crystal & symmetry & system & theory & remark & result & measured \\
\hline
wurtzite-type GaN with calcium substituted on 8.33% and zirconium on 8.33% of the cation sites & - & film orientation (0001), -2% biaxial strain, Ga$_{40}$Ca$_{4}$Zr$_{4}$N$_{48}$ simulation cell, one quasi-random structure & DFT-LDA & not checked against measurements & lattice constant a 3.174 Å; lattice constant c 5.263 Å & - \\
HfBe$_{2}$ & #191 & - & r2SCAN meta-GGA & the lattice has imaginary phonons at 295 K in one or more functionals & lattice constant a 3.778 Å; lattice constant c 3.170 Å & a = 3.788, c = 3.168 Å (AlB2 type) \\
CsCl-type PdAl & - & - & DFT (PBEsol) & - & lattice constant a 3.043 Å & a = 3.046 Å (CsCl type (B2), high-temperature form, X-ray diffraction) \\
polar orthorhombic (space group No. 29) Hf$_{0.5}$Zr$_{0.5}$O$_{2}$ co-substituted with La (12.5% of cation sites) and Ce (6.25% of cation sites) plus compensating O-site vacancies (3.12% of O sites) & - & zero external stress, random alloy modelled by one Hf$_{13}$Zr$_{13}$La$_{4}$Ce$_{2}$O$_{62}$ SQS & DFT (PBEsol) & not checked against measurements; the polar phase is strongly distorted & lattice constant a 5.263 Å; lattice constant b 5.160 Å; lattice constant c 5.163 Å & - \\
Sc-substituted GaN in the layered hexagonal phase, kept flat, with Sc at 16.7% cation-site occupancy & - & on a wurtzite-phase (0001) template at +2% epitaxial strain, single quasirandom Ga$_{40}$Sc$_{8}$N$_{48}$ supercell & DFT (PBEsol) & not checked against measurements & lattice constant a 3.303 Å; lattice constant c 4.775 Å & - \\
V3B4 & Immm & axes a < b < c & r2SCAN meta-GGA & - & lattice constant a 2.967 Å; lattice constant b 3.025 Å; lattice constant c 13.152 Å & a = 2.986, b = 3.03, c = 13.18 Å (diffraction, on the paper's own axes) \\
beryllium-doped wurtzite ZnO (25% of cation sites) & - & film orientation (0001), +1% biaxial strain, Zn$_{36}$Be$_{12}$O$_{48}$ simulation cell, one quasi-random structure & DFT-LDA & not checked against measurements & lattice constant a 3.085 Å; lattice constant c 4.892 Å & - \\
Si-substituted wurtzite Al$_{0.75}$Sc$_{0.25}$N (cation-site fraction 18.8%) with compensating cation vacancies (cation-site fraction 6.25%) & - & zero external stress, random alloy modelled by one Al$_{24}$Sc$_{12}$Si$_{9}$N$_{48}$ SQS & r2SCAN+rVV10 & not checked against measurements & lattice constant a 3.224 Å; lattice constant c 4.845 Å & - \\
vacancy-compensated Be-doped zinc-blende AlN (6.25% of cation sites substituted, 2.08% of N sites vacant) & - & zero external stress, random alloy modelled by one Al$_{45}$Be$_{3}$N$_{47}$ SQS & DFT (PBEsol) & not checked against measurements & lattice constant a 4.365 Å & - \\
CaIn$_{2}$ & #194 & - & r2SCAN meta-GGA & - & lattice constant a 4.901 Å; lattice constant c 7.801 Å & a = 4.9, c = 7.75 Å (CaIn2 type) \\
polar orthorhombic (Pca21) Hf0.5Zr0.5O2 with Sc on 6.25% of the cation sites, compensating vacancies on 1.56% of the O sites and uncompensated vacancies on 1.56% of the O sites & - & stress-free, one quasi-random Hf15Zr15Sc2O62 cell & DFT (PBEsol) & not checked against measurements & lattice constant a 5.235 Å; lattice constant b 5.033 Å; lattice constant c 5.058 Å & - \\
rutile TiO2 with 2 Al for Ti and 1 O vacancy in 12 formula units & - & one quasi-random cell, stress-free, space group P1, the ideal rutile cell's axes a ≤ b & r2SCAN+rVV10 & not checked against measurements & lattice constant a 4.555 Å; lattice constant b 4.556 Å; lattice constant c 2.948 Å; volume per formula unit 30.58 Å³; largest deviation of a cell angle from 90° 1.3 degrees & - \\
wurtzite-type AlN with calcium substituted on 16.7% and zirconium on 16.7% of the cation sites & - & film orientation (0001), +2% biaxial strain, Al$_{32}$Ca$_{8}$Zr$_{8}$N$_{48}$ simulation cell, one quasi-random structure & r2SCAN+rVV10 & not checked against measurements & lattice constant a 3.372 Å; lattice constant c 5.035 Å & - \\
wurtzite-type GaN with magnesium substituted on 12.5% and silicon on 12.5% of the cation sites & - & zero external stress, random alloy modelled by one Ga$_{36}$Mg$_{6}$Si$_{6}$N$_{48}$ SQS & DFT-LDA & not checked against measurements & lattice constant a 3.145 Å; lattice constant c 5.109 Å & - \\
zinc blende Al0.83Sc0.17N with Ga on 50% of the cation sites & - & stress-free, one quasi-random Ga24Al16Sc8N48 cell & r2SCAN+rVV10 & - & lattice constant a 4.510 Å & - \\
polar orthorhombic (Pca21) HfO2 with Sc on 3.12% of the cation sites and F on 1.56% of the anion sites & - & stress-free, one quasi-random Hf31ScO63F cell & r2SCAN+rVV10 & not checked against measurements & lattice constant a 5.230 Å; lattice constant b 5.018 Å; lattice constant c 5.046 Å & - \\
scandium-doped wurtzite AlN (16.7% of cation sites) & - & film orientation (0001), +2% biaxial strain, Al$_{40}$Sc$_{8}$N$_{48}$ simulation cell, one quasi-random structure & DFT-LDA & not checked against measurements & lattice constant a 3.226 Å; lattice constant c 4.847 Å & - \\
LaCuSi & #194 & - & r2SCAN meta-GGA & - & lattice constant a 4.215 Å; lattice constant c 8.388 Å & a = 4.265, c = 8.154 Å (diffraction) \\
180° polarization domain wall on (10-10) in wurtzite-structure Zn$_{0.750}$Be$_{0.250}$O & - & zigzag inversion domain wall IDB*, one random distribution of the alloying elements, 216 sites in the model & r2SCAN+rVV10 & - & lattice constant a (of a single domain) 3.088 Å; lattice constant c (of a single domain) 4.978 Å & - \\
TiO$_{2}$:Dy (rutile, 2 Dy_Ti + 1 V_O in 8 f.u.) & - & most stable configuration found, fully relaxed cell, orthorhombic Imm2, parent rutile axes with a ≤ b & r2SCAN+rVV10 & not checked against measurements & lattice constant a 4.746 Å; lattice constant b 4.746 Å; lattice constant c 3.142 Å; volume per formula unit 35.18 Å³; largest deviation of a cell angle from 90° 6.1 degrees & - \\
Ruddlesden-Popper Sr5Ti4O13 & - & stress-free, space group Ccce, the ideal Ruddlesden-Popper cell's axes a ≤ b & r2SCAN+rVV10 & - & lattice constant a 3.893 Å; lattice constant b 3.893 Å; lattice constant c 35.887 Å; volume per formula unit 271.91 Å³ & - \\
Ga-substituted Al$_{0.75}$Sc$_{0.25}$N in the layered hexagonal phase, kept flat, with Ga at 50% cation-site occupancy & - & zero external stress, random alloy modelled by one Ga$_{24}$Sc$_{12}$Al$_{12}$N$_{48}$ SQS & DFT (PBEsol) & - & lattice constant a 3.413 Å; lattice constant c 4.456 Å & - \\
(Al, Ta) co-doped anatase TiO$_{2}$ (2 Al_Ti + 2 Ta_Ti in 8 f.u.) & - & lowest-energy configuration found, zero stress, space group C222, axes of the ideal anatase cell with a ≤ b & r2SCAN+rVV10 & not checked against measurements & lattice constant a 3.763 Å; lattice constant b 3.763 Å; lattice constant c 9.588 Å; volume per formula unit 33.94 Å³ & - \\
sphalerite-type GaN with Mg and Zr occupying 12.5% and 12.5% of the cation sublattice, respectively & - & zero external stress, random alloy modelled by one Ga$_{36}$Mg$_{6}$Zr$_{6}$N$_{48}$ SQS & r2SCAN+rVV10 & not checked against measurements & lattice constant a 4.577 Å & - \\
BaMgGe & #129 & - & r2SCAN meta-GGA & - & lattice constant a 4.674 Å; lattice constant c 7.895 Å & a = 4.64, c = 7.92 Å (anti-PbFCl type) \\
antimony-doped wurtzite AlN (25% of cation sites) & - & zero external stress, random alloy modelled by one Al$_{36}$Sb$_{12}$N$_{48}$ SQS & r2SCAN+rVV10 & not checked against measurements & lattice constant a 3.250 Å; lattice constant c 5.170 Å & - \\
Sc-substituted AlN in the layered hexagonal phase, kept flat, with Sc at 33.3% cation-site occupancy & - & on a wurtzite-phase (0001) template at -1% epitaxial strain, single quasirandom Al$_{32}$Sc$_{16}$N$_{48}$ supercell & DFT-LDA & not checked against measurements & lattice constant a 3.213 Å; lattice constant c 4.446 Å & - \\
polar o-phase of ZrO$_{2}$ (Pca2₁) & - & (011) layer biaxially strained by -2% & DFT (PBEsol) & not checked against measurements & lattice constant a 5.152 Å; lattice constant b 5.058 Å; lattice constant c 5.062 Å & - \\
A15 Mo$_{3}$Sn & #223 & - & r2SCAN meta-GGA & - & lattice constant a 5.0933 Å & a = 5.094 Å (A15) \\
Ti-substituted wurtzite ZnO (cation-site fraction 4.17%) with compensating cation vacancies (cation-site fraction 4.17%) & - & zero external stress, random alloy modelled by one Zn$_{44}$Ti$_{2}$O$_{48}$ SQS & DFT (PBEsol) & not checked against measurements & lattice constant a 3.235 Å; lattice constant c 5.206 Å & - \\
9R Li & #166 & - & r2SCAN meta-GGA & - & lattice constant a (hexagonal axes) 3.098 Å; lattice constant c (hexagonal axes) 22.768 Å & - \\
wurtzite AlN with Si on 12.5% of the cation sites and compensating vacancies on 4.17% of the cation sites & - & stress-free, one quasi-random Al40Si6N48 cell & DFT (PBEsol) & not checked against measurements & lattice constant a 3.097 Å; lattice constant c 4.955 Å & - \\